DFT results

Within PBE, hexagonal close-packed Ru is found to have an average volume per atom of 13.7 Å³/atom. Experiment gives it a volume of 13.57 Å³/atom (diffraction).